First-principles data

Al2PAs (space group R3m) was studied in DFT (PBE), where its mean atomic volume equals 22 Å3/atom.
K2TeBrF6 (space group Fm-3m) was studied in MS2, where its mean density of states in a window of roughly ±0.2 eV centred on EF equals 0.382 states/eV per atom.
tetragonal Hf-Ag-In compound Hf2AgIn (space group P4mm, no. 99) was studied in DFT-LDA (remark: without LO-TO splitting), where its highest-frequency Γ mode without LO–TO splitting equals 161 1/cm.
monoclinic ordered TiSi0.5Ge0.5 (space group C2/m, no. 12) was studied in vdW-DF-cx, where its computed band gap equals 0.0 eV.
Within DFT (PBE), hexagonal Sr-Au compound SrAu5 (space group P6/mmm, no. 191) (+0.75% axial strain in the [0001] direction) is found to have a mean density of states in a window of roughly ±0.2 eV centred on EF of 0.333 states/eV per atom, an E_strained − E_unstrained of 0.332 meV/atom and a uniaxial stress (tension positive) of 0.832 GPa.
Within DFT (PBE), orthorhombic CsB2C6 (space group Amm2, no. 38) (-0.8% axial strain in the [010] direction) is found to have a uniaxial stress (tension positive) of -1.788 GPa.
RbLiAu2 (space group P4/mmm) was studied in PET-MAD-S 1.6 (machine-learned potential), where its mean atomic volume equals 23 Å3/atom.
Nb4VN5 (space group R-3m) was studied in PET-OMat-S (machine-learned potential), where its mean atomic volume equals 11 Å3/atom.
monoclinic MnSb2Se4 (space group C2/m, no. 12) ((001)-layered antiferromagnetic order) was studied in DFT-LDA (remark: doubtful: the gap is so narrow that the bands may be crossed or inverted), where its computed direct band gap equals 0.318 eV.
tetragonal cadmium copper lead oxide (CdCuPb2O4) (space group I4mm, no. 107) was studied in r2SCAN+rVV10, where its mean density of states in a window of roughly ±0.4 eV centred on EF equals 0.185 states/eV per atom.
Within DFT (PBE), rhombohedral nickel hafnium oxide (NiHfO3) (space group R-3, no. 148) (spin-paired calculation) is found to have an a-axis length of 5.316 Å, a length of lattice vector c of 13.84 Å, a mass per unit volume of 8.385 g/cm^3 and an avg. NN distance rNN of 2.045 Å.
delta′-NbN (space group P63/mmc) (started as NiAs type) was studied in PET-OMat-S (machine-learned potential), where its relative energy vs. the P63/mmc polymorph equals 135.0 meV/atom.
Within PBE+SOC, zinc-blende GaP (space group F-43m) is found to have a computed direct band gap of 1.547 eV. In experiments on it, the smallest direct gap is 2.74 eV (approximate).
β-Y2Si2O7 (space group C2/m) (+1.6% uniaxial strain along [001], other dimensions held) was studied in DFT (PBE), where its computed direct band gap equals 4.846 eV.
monoclinic bismuth tantalum bromide (BiTaBr8) (space group P2/m, no. 10) was studied in optB88-vdW, where its harmonic mean of the directional hole effective masses equals 0.826 mₑ, its Hill-averaged shear modulus GH equals 9.18 GPa, its E_VRH equals 23.88 GPa and its Poisson's ratio (Voigt–Reuss–Hill average) equals 0.301.
Within DFT (PBEsol), hexagonal scandium monotelluride (space group P6_3/mmc, no. 194) is found to have a mean atomic volume of 24 Å3/atom. In the lab, it shows a volume of 24.71 Å³/atom (293 K, diffraction).
cubic nickel disilicide (space group Fm-3m, no. 225) was studied in GFN1-xTB (tight binding) (remark: without LO-TO splitting), where its highest-frequency Γ mode without LO–TO splitting equals 188 1/cm.
Within DFT (r2SCAN), hexagonal bismuth chloride (space group P6_3/m, no. 176) (remark: doubtful: the result may have an error that comes from the set-up or the analysis) is found to have a harmonic mean of the directional hole effective masses of 1.883 mₑ.
Within DFT (PBEsol), Zr4Nb2C3N3 (space group P-3m1) (+1.2% uniaxial strain along [11-20]) is found to have a mean strain normal to the load axis of -0.289 %.
Within DFT (PBE), trigonal Ir-Tl-Pb compound Ir2TlPb2 (space group P-3m1, no. 164) is found to have a density of states at the Fermi level of 0.336 states/eV per atom.
orthorhombic SRO (space group Imma, no. 74) (biaxially strained by +0.75% in the (001) plane) was studied in DFT (PBE), where its mean atomic volume equals 13 Å3/atom. In experiments on unstrained SrRuO3 (Pnma), the volume is 12.08 Å³/atom (diffraction).
Within DFT (PBE), tetragonal manganese ruthenium palladium nitride (Mn6RuPdN2) (space group P4/mmm, no. 123) (biaxially strained by -0.75% in the (001) plane) (remark: doubtful) is found to have a mean atomic volume of 12 Å3/atom.
Within rev-vdW-DF2, trigonal Sc2Ge2Te5 (space group P3m1, no. 156) (P3m1 ordered phase, 14% dissimilar pairs) is found to have a mass per unit volume of 5.715 g/cm^3, an avg. NN distance rNN of 2.850 Å, an a-axis length of 4.082 Å and a length of lattice vector c of 35.16 Å.
orthorhombic SnSi2O6 (space group C222, no. 21) (biaxially strained by -1.5% in the (100) plane) was studied in DFT (PBE), where its E_strained − E_unstrained equals 2.885 meV/atom and its average in-plane normal stress (+ tensile, − compressive) equals -1.729 GPa.